Computed values

Crystal & Space group & Case & Functional & Remark & Result & measured \\
\hline
HgZn$_{2}$Se$_{2}$Te (11$\bar{2}$0) & P3m1 & 6.3 Å thick layer & BLYP+D3 & - & electron affinity (EA) 3.7 eV & - \\
NbWGe$_{4}$ (100) & C2/m & 12.5 Å thick layer & PBEsol & - & E$_{surf}$ 1.7 J m⁻² & - \\
CaCoNi$_{2}$Ga$_{4}$ (11$\bar{2}$0) & R$\bar{3}$m & 10.0 Å thick layer & MACE-MPA-0 (machine-learned potential) & - & E$_{surf}$ 1.1 J m⁻² & - \\
Fe$_{2}$PtNi & I4/mmm & - & r2SCAN+rVV10 & - & N(E) within ~0.2 eV of E$_{F}$ 0.602 states/eV per atom; average v$_{F}$ 4.973 10⁵ m/s; spin polarization near the Fermi level -55.01 %; maximum site-projected spin moment 3.114 μ_B & - \\
SrTiO$_{3}$ (11$\bar{2}$0) & R$\bar{3}$ & 8.0 Å thick layer & HSE06 & - & calculated minimum direct energy gap 5.278 eV & bulk SrTiO3 (cubic perovskite): smallest direct gap 3.75 eV (298 K, Gamma-Gamma) \\
TiSn4S5Se5 & Cm & sheet, 1 layer & HSE06+D3(BJ) & doubtful: it includes the strain energy of another functional's geometry & formation energy from the elements -0.5 eV atom⁻¹ & - \\
ScNi$_{2}$Ge$_{2}$ (100) & I4/mmm & 5.8 Å thick layer & vdW-DF-C09 & - & N(E) within ~0.2 eV of E$_{F}$ 0.742 states/eV per atom & - \\
Hf$_{3}$Ti$_{2}$In$_{3}$ & P6$_{3}$/mcm & - & PBEsol & - & cell volume per atom 20 Å³ per atom & - \\
SnPt3S4Se4 & P3m1 & neutral Sn vacancy, 48-atom cell, from the pure elements & OFR2 & doubtful: it includes the strain energy of another functional's geometry & E$_{f}$ 5.2 eV & - \\
orthorhombic SrNbO$_{3}$ & - & - & LDA & - & N(E) within ~0.4 eV of E$_{F}$ 0.273 states/eV per atom & - \\
Y$_{5}$Ru$_{2}$O$_{12}$ & C2/m & Rh$_\text{Ru}$ defect, substituted fraction x = 1/4 & mBEEF & doubtful: it includes the strain energy of another functional's geometry & substitution energy E$_{sub}$ 1.0 eV & - \\
Ga$_{4}$Al$_{2}$P$_{3}$As$_{3}$ & Pm & P$_\text{As}^{0}$ defect (site 2 of 3), 24 atoms per supercell & DD-RSH-CAM & - & calculated width of the largest electronic gap close to E$_{F}$ 2.000 eV; calculated occupied-unoccupied gap 2.000 eV & - \\
NbTi$_{2}$Si$_{3}$C$_{6}$ & P3m1 & V$_\text{Nb}^{0}$ defect, 48 atoms per supercell & HSE12s & - & N(E) within ~0.4 eV of E$_{F}$ 0.106 states/eV per atom & - \\
Sc$_{2}$Te$_{3}$ & R$\bar{3}$ & - & HSE06 & - & cell volume per atom 30 Å³ per atom & Sc2Te3 (Fddd): volume 29.41 Å³/atom (298 K, diffraction) \\
K$_{2}$SiP$_{2}$ & Ibam & Ge$_\text{Si}$ defect, substituted fraction x = 1/6 & vdW-DF-cx & doubtful: it includes the strain energy of another functional's geometry & substitution energy E$_{sub}$ 0.6 eV & - \\
ScCuGa & Pnma & - & LDA & - & calculated energy gap 0.0 eV & - \\